Computed values

Compound & Space group & System & Functional & Remark & Result & experimental value \\
\hline
La₂Be₂GeO₇ & P-42₁m, tetragonal & - & an estimate of Ce³⁺'s light (r2SCAN+U ΔSCF and a learned potential's force constants) & - & estimated Ce³⁺ Stokes shift 0.14 eV; predicted full width at half maximum of each of the two Ce³⁺ emission sub-bands at 300 K 159 meV & - \\
La₄Sb₃Cl & I4/mmm, tetragonal & - & r2SCAN+rVV10 & - & magnetic moment per atom 0.00 μB/atom & - \\
AuHg₄I₂ & I4/mmm, tetragonal & - & r2SCAN+rVV10 & - & shear modulus 11 GPa; E-modulus 29 GPa & - \\
HoIrSi & Pnma & (101) surface & RPBE & - & energy of hydrogen adsorption with the revised Perdew–Burke–Ernzerhof (RPBE) functional -0.73 eV; energy of sulfur adsorption with the revised Perdew–Burke–Ernzerhof (RPBE) functional -2.32 eV; difference in energy of adsorption (H minus S) at the GGA-RPBE level 1.59 eV & - \\
BaSm₂Mo₄O₁₆ & C2/c, monoclinic & - & hybrid DFT (HSE06) & 4f levels left out & theoretical minimum vertical gap between the valence and conduction bands 5.02 eV; theoretical band gap including spin-orbit coupling 5.01 eV & - \\
TlBrCl & Fmm2, orthorhombic & - & r2SCAN+rVV10 & - & volume per atom 34.7 Å³/atom & - \\
MgBe₇Sn₈As₁₆ & I-4, tetragonal & - & r2SCANh & - & magnetic moment per atom 0.00 μB/atom & - \\
NdNb₂O₆F & Imma, orthorhombic & - & hybrid DFT (HSE06) & 4f levels left out & theoretical Eg 3.98 eV & - \\
Sn24Ge7SiO40 & P1 & - & r2SCANh & - & theoretical band gap including spin-orbit coupling 2.37 eV; crystallographic density Dx 5.68 g/cm^3; energy relative to the most stable decomposition products 105 meV/atom & - \\
Cd2ZnO3 & Cmc21 & - & the study of doping limits (r2SCAN, against HSE06's band edges) & - & p-type doping limit above the VBM 0.30 eV; n-type dopability limit below the conduction-band minimum (CBM) -2.15 eV & - \\
Y₂Au₃Cd₃ & R3m, rhombohedral & neutral vacant Cd site, Cd-rich & DFT (r2SCAN) & - & formation energy E_f 0.20 eV & - \\
Ti₅Si₂C₃ MAX phase & - & selenium dissolved at low concentration & DFT (r2SCAN) & - & E_sol(Se_C) 1.40 eV; solution energy of Se on the C site at saturation 3.22 eV; Se_C defect relaxation volume ΔV_rel 13.2 Å3 & - \\
Nb₅₄O & P-4m2, tetragonal & NSP calculation & DFT (r2SCAN) & - & crystallographic density Dx 8.49 g/cm^3; E_coh per atom 6.43 eV per atom; total DOS at the Fermi energy 1.315 per eV per atom & - \\
Ag₄TeO₅ & C2/c, monoclinic & - & hybrid DFT (HSE06) & - & theoretical minimum vertical gap between the valence and conduction bands 1.00 eV & - \\
BaPb2(CO3)2F2 & R-3m & - & the RPA on parting layers (on PBEsol's orbitals, with r2SCAN+rVV10's spacing and relaxation) & - & ACFDT-RPA exfoliation energy E_exf 24.6 meV/Å² & - \\
KLiTe₂ & Pnma, orthorhombic & - & hybrid DFT (HSE06) & - & theoretical minimum vertical gap between the valence and conduction bands 1.40 eV; theoretical band gap including spin-orbit coupling 1.33 eV & - \\
ScPd₇Ge₂ & I4/mmm, tetragonal & - & DFT (r2SCAN) & - & bulk elastic modulus 158 GPa & - \\
KCuO & I4/mmm, tetragonal & neutral vacant O site & DFT (r2SCAN) & - & change in net magnetic moment per vacancy 0.00 μ_B & - \\
CaFe₂SiC & Cmcm, orthorhombic & - & DFT (r2SCAN) & - & maximum local magnetic moment 1.65 μ_B; net magnetization 0.00 T; magnitude of the spin polarisation of the Fermi-level density of states 0.00 %; energy gain of the FM state over the most stable alternative spin configuration -30 meV per magnetic atom & - \\
Ti₃V₂Ge₃(10-12) surface & P6₃/mcm, hexagonal & - & DFT (r2SCAN) & - & E_vac − EF 4.32 eV & - \\
CaTe₂O₅ & P2₁/c, monoclinic & - & hybrid DFT (HSE06) & - & volume per atom 17.5 Å³/atom & volume 16.87 Å³/atom (293 K, diffraction) \\
TiVMo2 & Fm-3m & - & DFT (r2SCAN) & - & crystallographic density Dx 8.09 g/cm^3; energy relative to the most stable decomposition products 69 meV/atom; E_coh per atom 5.21 eV per atom; total DOS at the Fermi energy 1.22 per eV per atom & - \\
La₇BiTa₈O₈N₁₆ & Fmm2, orthorhombic & NSP calculation & hybrid DFT (HSE06) & - & theoretical Eg 2.19 eV & - \\
costibite cobalt antimony sulfide & Pmn2₁, orthorhombic & - & r2SCAN+rVV10 & - & crystallographic density Dx 7.00 g/cm^3; energy relative to the most stable decomposition products 13 meV/atom; E_coh per atom 4.01 eV per atom; total DOS at the Fermi energy 0.05 per eV per atom & density 6.89 g/cm³ (costibite, calculated from cell, X-ray) \\
silicon monotelluride (SiTe) & Cmc2₁, orthorhombic & - & hybrid DFT (HSE06) & - & theoretical minimum vertical gap between the valence and conduction bands 1.05 eV; theoretical band gap including spin-orbit coupling 0.92 eV & SiTe (amorphous): optical gap 1.24 eV (mobility edge to mobility edge transition, pump-probe reflectivity) \\
LuWO₄ & P2/c, monoclinic & - & r2SCAN+rVV10 & - & maximum local magnetic moment 0.35 μ_B; net magnetization 0.00 T; energy gain of the FM state over the most stable alternative spin configuration -9 meV per magnetic atom & - \\
Pb2HfZrO6 & Cm & (010) surface, another cut & DFT (r2SCAN) & - & surface energy γ 1.02 J/m2 & - \\
spinel Y₂CdSe₄ & - & - & HSE06 with spin-orbit coupling where it matters, at 300 K & - & HSE06 density-of-states hole mass mdh 1.15 mₑ & - \\
CaPt₄In₆ & I-42m, tetragonal & - & DFT (r2SCAN) & - & bulk elastic modulus 105 GPa & - \\
Sc₆Co₅ & I4/mmm, tetragonal & - & DFT (r2SCAN) & - & surface energy for the energetically favored orientation and termination 0.84 J/m2; Φ (lowest-energy face, lowest-energy termination) 3.36 eV & - \\
copper germanium selenide (Cu₂GeSe₃) & Cc, monoclinic & - & DFT (r2SCAN) & - & bulk elastic modulus 68 GPa & - \\
Lu₆N₅(131) surface & C2/m, monoclinic & - & DFT (r2SCAN) & - & E_vac − EF 2.29 eV & - \\